delafossite AlCuO2 (R-3m, no. 166) by PET-OMat-S (machine-learned potential) -> volume 10.2 Å³ per atom [observed: volume = 10.04 Å³/atom (diffraction)]
Zn3Hg2Se3Te2 (R3m, no. 160), (11-20) face, 4.2 Å thick layer by DFT-HSE06 -> ionization potential 6.01 eV